First-principles data

- Pt₂NiGe (platinum nickel germanide) in #69: r²SCAN lattice constant a 7.364 Å, lattice constant b 7.691 Å, lattice constant c 7.848 Å, density 15.59 g/cm³, mean distance to the nearest neighbour 2.495 Å
- C₃H₆N₈ in #2, under 0.5 GPa: r2SCAN+D3(BJ) lattice constant a 6.098 Å, lattice constant b 6.926 Å, lattice constant c 7.851 Å, density 1.846 g/cm³, mean distance to the nearest neighbour 1.165 Å, shortest distance from C to its first shell of neighbours 1.306 Å
- TiB (titanium boride) in #62: r²SCAN lattice constant a 6.104 Å, lattice constant b 3.047 Å, lattice constant c 4.556 Å, density 4.599 g/cm³, mean distance to the nearest neighbour 2.080 Å, shortest distance from B to its first shell of neighbours 1.811 Å; vs lab value: a = 6.12, b = 3.06, c = 4.56 Å (diffraction, on the paper's own axes), density = 4.5 g/cm³
- Co₇In intermetallic in #225: GGA-PBEsol lattice constant a 7.162 Å, density 9.536 g/cm³, mean distance to the nearest neighbour 2.532 Å, shortest distance from In to its first shell of neighbours 2.532 Å, longest distance from In to its first shell of neighbours 2.532 Å
- Y₄HfZr₃O₁₄ (yttrium hafnium zirconium oxide) in #166, +1.5% biaxial strain parallel to (0001): r²SCAN lattice constant a 7.519 Å, lattice constant c 17.97 Å, density 5.840 g/cm³, mean distance to the nearest neighbour 2.135 Å, shortest distance from O to its first shell of neighbours 2.067 Å, longest distance from O to its first shell of neighbours 2.290 Å
- C₄H₁₂F₄O₂S₂Pb₂ in #2, under 4.5 GPa: r2SCAN+rVV10 lattice constant a 5.303 Å, lattice constant b 7.180 Å, lattice constant c 7.322 Å, density 4.353 g/cm³, mean distance to the nearest neighbour 1.398 Å
- CH₆N₃O₄Re in #2, under 6 GPa: r2SCAN+D3(BJ) lattice constant a 4.480 Å, lattice constant b 7.291 Å, lattice constant c 8.197 Å, density 4.113 g/cm³, mean distance to the nearest neighbour 1.272 Å, shortest distance from O to its first shell of neighbours 1.732 Å; vs lab value: CH6N3O4Re (P-1): a = 4.966, b = 7.719, c = 8.442 Å (single crystal, 100 K, single-crystal diffraction, on the paper's own axes)
- AcCuTeO₆ in #149: r²SCAN lattice constant a 5.173 Å, lattice constant c 5.401 Å, density 6.821 g/cm³, mean distance to the nearest neighbour 1.999 Å